{"formula": "magnesium cadmium zinc telluride (MgCdZn₂Te₄)", "sg": "#8", "xc": "GGA-PBEsol", "CBM effective mass [m_e]": 0.10}
{"formula": "Mo1 S2 Se2 Ta1", "sg": "#156", "xc": "PET-MAD-S 1.6 (machine-learned potential)", "remark": "doubtful: it includes the strain energy of another functional's geometry", "formation enthalpy [eV/atom]": -0.94}
{"formula": "cubic perovskite SrRuO₃", "xc": "GGA-PBE", "volume per atom [Å^3/atom]": 12.5, "experiment": "SrRuO3 (Pnma): volume = 12.08 Å³/atom (diffraction)"}
{"formula": "Bi1 Ga1 Ge2 Se5", "sg": "#156", "xc": "GGA-PBE", "calculated band gap Eg [eV]": 0.15}
{"formula": "BaAl2ZrO6", "sg": "P4/mmm", "xc": "GW (G0W0 from PBEsol)", "calculated direct gap Eg,dir [eV]": 3.665}
{"formula": "niobium tin selenide (NbSn₃Se₈)", "sg": "#187", "case": "+1.2% [11-20] uniaxial strain", "xc": "PBE+D3(BJ)", "c-axis lattice parameter [angstrom]": 23.42, "calculated density [g cm⁻³]": 6.365, "average nearest-neighbor distance [angstrom]": 2.735, "smallest first-neighbour distance of selenium [angstrom]": 2.649, "d_max from Se to its first coordination shell [angstrom]": 2.791, "average lateral strain [%]": -0.332}
{"formula": "Hf3 S4 Se2", "sg": "#164", "case": "(0001) in-plane biaxial strain of +2%, no out-of-plane cell relaxation", "xc": "rev-vdW-DF2", "energy relative to the unstrained structure [meV per atom]": 9.189, "average in-plane stress (tensile positive) [GPa]": 3.070}
{"formula": "intermetallic Co₄NiAl₅", "sg": "#83", "case": "biaxially strained by -2.4% in the (001) plane", "xc": "GGA-PBE", "average DOS within approximately ±0.2 eV of the Fermi level [states/eV per atom]": 0.517, "spin polarisation near the Fermi level [%]": 23.09, "largest atomic spin magnetic moment [μ_B]": 0.262, "energy relative to the unstrained structure [meV per atom]": 7.468, "average in-plane stress (tensile positive) [GPa]": -4.348}
{"formula": "silver platinum fluoride (Ag₂PtF₆)", "sg": "#164", "xc": "RPBE", "calculated band gap Eg [eV]": 2.07}
{"formula": "Sn2Si3Ge5", "sg": "R3m", "xc": "PET-OMAD-S (machine-learned potential)", "c44 [GPa]": 26.73}
{"formula": "gray selenium (Se)", "case": "-0.75% [11-20] uniaxial strain", "xc": "r2SCAN+rVV10", "remark": "doubtful: it relaxed to a cell whose proportions differ from the given one's by over 8%", "volume per atom [Å^3/atom]": 26.8, "experiment": "unstrained Se (P3121): volume = 26.10 Å³/atom (diffraction)"}
{"formula": "ordered Ta₀.₅Nb₀.₅C", "sg": "#123", "xc": "AM05", "volume per atom [Å^3/atom]": 10.9}
{"formula": "Cl1 In1 P1 Ta1", "case": "freestanding sheet, +1.5% equibiaxial in-plane strain", "xc": "GGA-PBE", "lowest q = 0 optical phonon frequency ν_opt (minus sign if imaginary) [1/cm]": 24.20}
{"formula": "AgInOSe", "sg": "P3m1", "xc": "PBE+D3(BJ)", "remark": "doubtful", "mean magnitude of the group velocity on the Fermi surface [10⁵ m/s]": 2.782}
{"formula": "Heusler ZrCo2Sn", "sg": "Fm-3m", "xc": "vdW-DF-C09", "formation enthalpy [eV/atom]": -0.41}
{"formula": "Cd3ZnSe4", "sg": "Cm", "case": "-2% biaxial strain in the (010) plane", "xc": "HSE06@PBE", "calculated direct gap Eg,dir [eV]": 1.603}
{"formula": "ordered CdS₀.₆Se₀.₄", "sg": "#8", "case": "biaxially strained by -1.5% in the (001) plane", "xc": "GGA-PBE", "CBM effective mass [m_e]": 0.09}
{"formula": "C2 Hf1 Si1", "sg": "#156", "xc": "GGA-PBE", "formation enthalpy [eV/atom]": -0.15}
{"formula": "wurtzite ZnSe", "case": "biaxially strained by +2% in the (0001) plane", "xc": "Stillinger-Weber (force field)", "energy relative to the unstrained structure [meV per atom]": 6.591, "average in-plane stress (tensile positive) [GPa]": 2.383}
{"formula": "1T-TiSe₂", "sg": "#164", "case": "biaxially strained by +0.5% in the (0001) plane", "xc": "vdW-DF-cx", "average DOS within approximately ±0.2 eV of the Fermi level [states/eV per atom]": 0.279, "mean magnitude of the group velocity on the Fermi surface [10⁵ m/s]": 3.610, "energy relative to the unstrained structure [meV per atom]": 0.456, "average in-plane stress (tensile positive) [GPa]": 0.731}
{"formula": "lanthanum cobalt oxide (LaCoO₃)", "sg": "#74", "case": "without spin polarization", "xc": "LDA (VWN)", "remark": "doubtful", "average DOS within approximately ±0.2 eV of the Fermi level [states/eV per atom]": 0.657}
{"formula": "zirconium tin sulfide (ZrSnS₄)", "case": "freestanding sheet", "xc": "GLLB-SC", "calculated direct gap Eg,dir [eV]": 1.794}
{"formula": "tin lead silicide (SnPbSi₆)", "sg": "#160", "xc": "GGA-PBE", "B0 [GPa]": 65}
{"formula": "intermetallic Ni₄Mn₃Al", "sg": "#229", "xc": "GGA-PBE", "net magnetic moment μ [μB per atom]": 1.61}
{"formula": "gallium aluminum arsenide (GaAl₂As₃)", "sg": "#44", "xc": "LDA", "volume per atom [Å^3/atom]": 22.6}
{"formula": "BiSb3STe5", "sg": "R3m", "xc": "PBE+D3(BJ)", "a [angstrom]": 4.237, "c-axis lattice parameter [angstrom]": 58.67, "calculated density [g cm⁻³]": 6.795, "average nearest-neighbor distance [angstrom]": 2.986}
{"formula": "platinum palladium iridium silicide (PtPd₂IrSi₄)", "sg": "#6", "xc": "MACE-MPA-0 (machine-learned potential)", "volume per atom [Å^3/atom]": 14.9}
{"formula": "tantalum niobium carbide (TaNb₂C₃)", "sg": "#71", "xc": "PET-OMat-S (machine-learned potential)", "volume per atom [Å^3/atom]": 11.4}
{"formula": "Cd2ZnTe3", "sg": "I-4m2", "xc": "PBE0@PBE", "calculated band gap Eg [eV]": 2.08}
{"formula": "ordered Si₀.₅Sn₀.₅", "sg": "#186", "xc": "PET-OMat-S (machine-learned potential)", "formation enthalpy [eV/atom]": 0.15}
{"formula": "MgPd3", "sg": "Pm-3m", "case": "on the lattice of MgPb3", "xc": "LDA (VWN)+SOC", "remark": "doubtful", "average DOS within approximately ±0.2 eV of the Fermi level [states/eV per atom]": 1.270, "mean magnitude of the group velocity on the Fermi surface [10⁵ m/s]": 2.563}
{"formula": "ordered SnS₀.₅Se₁.₅", "sg": "#156", "case": "biaxially strained by -1% in the (0001) plane", "xc": "PBE+D3(BJ)", "strain along the (0001) plane normal [%]": 1.013}